trigonal Ga3As2Sb (space group P3m1) by PBEsol -> volume 24.6 Å³/atom
rhombohedral bismuth selenide (Bi2Se3) (space group R-3m) by r2SCAN -> volume 27.6 Å³/atom; vs lab value: volume = 28.38 Å³/atom (diffraction)
SiGe (space group I-4m2) by LAK -> volume 17.0 Å³/atom
MoW3Te8 (space group Pm), -3.6% uniaxial strain along [100] by PBE+D3(BJ) (remark: doubtful: the cells may differ in a second way, such as a distortion that only some of them made, so their differences needn't come from the stated change) -> volume 24.3 Å³/atom
Hf2ZrTiO8 (space group C222) by PBE+SOC -> volume 13.7 Å³/atom
TaWN2 (space group P3m1) by PBE -> volume 12.6 Å³/atom
In4TeSeS2 (space group P3m1) by rVV10 -> volume 30.4 Å³/atom
trigonal PbGe2SnTe5 (space group P3m1), at 0.5 GPa by vdW-DF -> volume 34.4 Å³/atom
orthorhombic Te2V2O9 (space group Fdd2), +2% biaxial strain in the (001) plane by PBE -> volume 14.5 Å³/atom; vs lab value: unstrained Te2V2O9 (Fdd2): volume = 13.21 Å³/atom (diffraction)
B20 RuGe (space group P213) by MACE-MPA-0 (machine-learned potential) -> volume 14.6 Å³/atom
trigonal cadmium zinc sulfide (CdZnS2) (space group P3m1), -2.4% uniaxial strain along [0001] by Stillinger-Weber (force field) -> volume 21.9 Å³/atom
trigonal LiBS2 (space group P3m1) by SevenNet-l3i5 (machine-learned potential) -> volume 15.0 Å³/atom